Simulation summary

CdZnSeTe (P3m1), -4.5% biaxial strain in the (0001) plane, other dimensions held by B3LYP -> theoretical band-gap energy 1.27 eV
SrZn2F6 (strontium zinc fluoride) (C2/m, #12), (001) plane strained biaxially by -2.4% by HSE06 -> theoretical band-gap energy 7.00 eV
PbAl4Sb4S (R3m) by TASK -> theoretical band-gap energy 1.45 eV
ordered Cd0.2Zn0.8Te (P3m1, #156), (0001) plane strained biaxially by -2% by PBEsol -> theoretical band-gap energy 0.82 eV
Se5Sn3Te (R3, #146), (0001) plane strained biaxially by +0.75% by DD-r²SCANH -> theoretical band-gap energy 0.93 eV
Ga5NP3As (Imm2) by B3PW91 -> theoretical band-gap energy 1.65 eV
ordered K0.5Na0.5MgAs (P4mm, #99) by HSE06 -> theoretical band-gap energy 1.70 eV
AlCV2 MAX phase (P63/mmc, #194), under biaxial strain of -1.5% in the (11-20) plane, other dimensions fixed by HSE06 -> theoretical band-gap energy 0.00 eV [experiment: unstrained AlCV2 (MAX phase, P63/mmc): band gap = 0 eV (a metal, no gap)]
La4Ti3O12 (lanthanum titanium oxide) (R-3, #148), (0001) plane strained biaxially by +1.5% by r²SCAN+rVV10 -> theoretical band-gap energy 3.31 eV [experiment: unstrained La4Ti3O12 (R-3): band gap = 3.95 eV (powder, diffuse reflectance onset)]
Pb2MgSnS4 (lead magnesium tin sulfide) (Pmm2, #25), at the lattice parameters of Pb2CdSnS4 by HISS -> theoretical band-gap energy 0.27 eV
Nb2B (niobium boride) (R-3m, #166) by HSE12s -> theoretical band-gap energy 0.00 eV
V-Ta compound V2Ta3 (R-3m, #166), at the lattice parameters of V2Mo3 by HSE06 -> theoretical band-gap energy 0.00 eV